Simulation summary

1. Hg1 Se3 Te2 Zn4 in R3m: PET-MAD-S 1.6 (machine-learned potential) G_H 24.06 GPa, E_VRH 62.41 GPa, elastic stiffness coefficient c11 84.43 GPa, elastic stiffness coefficient c12 32.86 GPa, elastic stiffness coefficient c13 31.11 GPa, elastic stiffness coefficient c33 103.7 GPa
2. MnCoF6 in R-3: PBEsol (remark: not the ground state) G_H 34.82 GPa, E_VRH 75.04 GPa, elastic stiffness coefficient c11 66.46 GPa, elastic stiffness coefficient c12 -15.97 GPa, elastic stiffness coefficient c13 26.68 GPa, elastic stiffness coefficient c33 98.44 GPa
3. SrCaMg4Zn2Sn2 in Amm2: PET-MAD-S 1.6 (machine-learned potential) G_H 23.28 GPa, E_VRH 58.50 GPa, Poisson's ratio from the Hill-averaged bulk and shear moduli 0.257, longitudinal wave velocity of the polycrystalline aggregate 4.261 km/s, polycrystalline shear wave velocity 2.438 km/s, Debye temperature derived from elastic moduli 275.3 K
4. Ag2 Au1 Ti1 in I4/mmm: MACE-MPA-0 (machine-learned potential) G_H 36.65 GPa, E_VRH 99.08 GPa, elastic stiffness coefficient c11 137.4 GPa, elastic stiffness coefficient c12 103.3 GPa, elastic stiffness coefficient c13 95.61 GPa, elastic stiffness coefficient c33 139.6 GPa
5. As2 In4 N1 P1 in P-42m: PET-MAD-S 1.6 (machine-learned potential) G_H 28.88 GPa, E_VRH 76.46 GPa, elastic stiffness coefficient c11 97.06 GPa, elastic stiffness coefficient c12 60.01 GPa, elastic stiffness coefficient c13 59.26 GPa, elastic stiffness coefficient c33 99.34 GPa
6. MnNi7 in Fm-3m: MEAM (force field) G_H 81.37 GPa, E_VRH 212.5 GPa, elastic stiffness coefficient c11 250.2 GPa, elastic stiffness coefficient c12 148.2 GPa, elastic stiffness coefficient c44 111.3 GPa, Poisson's ratio from the Hill-averaged bulk and shear moduli 0.306
7. orthorhombic Ga2Se3 in Imm2: PBEsol G_H 20.09 GPa, E_VRH 50.00 GPa, Poisson's ratio from the Hill-averaged bulk and shear moduli 0.244, longitudinal wave velocity of the polycrystalline aggregate 3.405 km/s, polycrystalline shear wave velocity 1.981 km/s; vs measured: Ga2Se3 (F-43m): Young's modulus = 60.5 GPa (Berkovich nanoindentation)
8. Ge6 Pd1 Pt1 Sr2 in Amm2: SevenNet-l3i5 (machine-learned potential) G_H 16.65 GPa, E_VRH 46.23 GPa, highest Γ-point phonon frequency of the simulation cell 205.3 cm^-1, enthalpy of mixing ΔH_mix from the I4mm end members SrPdGe3 and SrPtGe3 0.203 meV per atom, Poisson's ratio from the Hill-averaged bulk and shear moduli 0.388, longitudinal wave velocity of the polycrystalline aggregate 3.580 km/s